According to HSE06, a (100) slab of rocksalt BaO (Fm-3m) (terminated by BaO over BaO, from the bulk band edges) has an electron affinity of 0.4 eV. Experimentally, BaO (Fm-3m) has an electron affinity of 0.57 eV (powder, quoted from Tsou and Hensley).
At the HSE06 level, a (10-11) slab of rhombohedral Na2Mn3Cl8 (R-3m) (terminated by a half layer of Cl over Na, from the bulk band edges) shows an electron affinity of 2.8 eV.
According to r²SCAN+U, a (10-1) slab of monoclinic CaLaCrWO6 (Pc) (terminated by a half layer of O over 2 O, O, CaLaCrW, O and 2 O, from the bulk band edges) has an electron affinity of 3.1 eV.
At the r²SCAN+rVV10 level, a (10-1) slab of monoclinic Sn5Se4 (P2_1/c) (terminated by Se over Sn and Sn, from the bulk band edges) shows an electron affinity of 5.0 eV.
At the r2SCAN level, a (101) slab of tetragonal Ti2Pt2GaBi (I-42d) (terminated by TiBi over Pt, from the bulk band edges) shows an electron affinity of 3.5 eV.
According to r2SCAN, a (011) slab of orthorhombic Rb2Pt3US6 (Fmmm) (terminated by 2 S over RbS, from the bulk band edges) has an electron affinity of 4.3 eV.
According to HSE06, a (0001) slab of jeremejevite (Al6(BO3)5F3) (terminated by BO3 over 3 Al, from the bulk band edges) has an electron affinity of 1.0 eV.
According to HSE06, a (10-10) slab of hexagonal La3CoAlS7 (P6_3) (terminated by S over 2 Co, from the bulk band edges) has an electron affinity of 4.3 eV.
According to HSE06, a (10-14) slab of rhombohedral AgMgF3 (R-3c) (terminated by F over AgMgF, from the bulk band edges) has an electron affinity of 3.8 eV.
According to r²SCAN+rVV10, a (210) slab of B3 MgTe (terminated by a half layer of Mg over Te, from the bulk band edges) has an electron affinity of 3.3 eV.
According to HSE06, a (100) slab of topaz (Al2SiO4F2) (terminated by a half layer of O2F4 over 2 Al, from the bulk band edges) has an electron affinity of 3.2 eV.
At the HSE06 level, a (001) slab of orthorhombic CHKN2 (P2_12_12_1) (terminated by H (out of CNH) over N, KC, N, K, N, CN (out of CNH) and H, from the bulk band edges) shows an electron affinity of 0.1 eV.